{"formula": "In1 O3 Sc1", "sg": "No. 161", "xc": "LDA", "shear modulus (Hill average) [GPa]": 74.42, "Young's modulus (Hill average) [GPa]": 197.5, "elastic constant C11 [GPa]": 316.2, "elastic constant C12 [GPa]": 168.8, "elastic constant C13 [GPa]": 131.3}
{"formula": "BrF5 (bromine pentafluoride)", "sg": "No. 36", "xc": "GW (G₀W₀@r2SCAN)", "calculated smallest direct gap [eV]": 7.657}
{"formula": "Cu2 Pd1 Zn4", "sg": "No. 139", "xc": "HSE06", "density of states within about 0.2 eV of the Fermi level [states/eV per atom]": 0.202, "shear modulus (Hill average) [GPa]": 40.58, "Young's modulus (Hill average) [GPa]": 107.4, "elastic constant C11 [GPa]": 163.5, "elastic constant C12 [GPa]": 47.72, "elastic constant C13 [GPa]": 92.99}
{"formula": "ordered KSe0.5S0.5", "sg": "No. 186", "case": "under biaxial strain of +1.5% in the (0001) plane", "xc": "revM06", "calculated band gap [eV]": 3.87}
{"formula": "Mo2 Nb1 Se2 Te4", "sg": "No. 156", "xc": "rVV10", "calculated band gap [eV]": 0.00}
{"formula": "As1 Mn1 O1 Sc1", "sg": "No. 129", "xc": "PBEsol", "remark": "without LO-TO splitting", "highest zone-center phonon [cm⁻¹]": 556}
{"formula": "C1 N2 Ta3 V3", "sg": "No. 156", "xc": "HSE06", "calculated band gap [eV]": 0.00}
{"formula": "ordered Si0.5Ge0.5", "sg": "No. 44", "xc": "PBEsol", "remark": "without LO-TO splitting", "highest zone-center phonon [cm⁻¹]": 478, "experimental value": "Si0.5Ge0.5 (diamond-type random alloy, Fd-3m): highest zone-centre phonon = 490 cm⁻¹ (film, 300 K, Raman scattering)"}
{"formula": "Co1 Ge1 Mn2", "sg": "No. 216", "xc": "r²SCAN", "remark": "doubtful: the run may have ended in a false, metastable or unconverged electronic or spin state", "lattice constant a [Å]": 5.951, "density [g/cm³]": 7.610, "mean distance to the nearest neighbour [Å]": 2.577, "experimental value": "a = 5.8 Å (polycrystal, powder XRD)"}
{"formula": "Au1 Mg2 Sr1", "sg": "No. 63", "xc": "r²SCAN", "formation energy [eV per atom]": -0.50}
{"formula": "C1 V4", "sg": "No. 141", "xc": "PET-OMat-S (machine-learned potential)", "remark": "without LO-TO splitting", "highest zone-center phonon [cm⁻¹]": 669}
{"formula": "cubic germanium monotelluride", "sg": "No. 225", "xc": "r²SCAN", "calculated smallest direct gap [eV]": 0.184}
{"formula": "Rh2CuZn3", "sg": "Cmmm", "case": "on the lattice of Rh2AgZn3", "xc": "SevenNet-l3i5 (machine-learned potential)", "lowest optical phonon at the zone centre (negative if imaginary) [cm⁻¹]": 53.38}
{"formula": "Cd1 Se6 Zn5", "sg": "No. 160", "xc": "r²SCAN", "formation energy [eV per atom]": -0.82}
{"formula": "Al1 As1 Ga1 N1", "sg": "No. 9", "case": "constrained to the GaAlNP lattice", "xc": "DD-RSH-CAM", "calculated smallest direct gap [eV]": 2.253}
{"formula": "Ta2GaC MAX phase", "sg": "P63/mmc", "xc": "r²SCAN", "volume [Å³ per atom]": 14.2}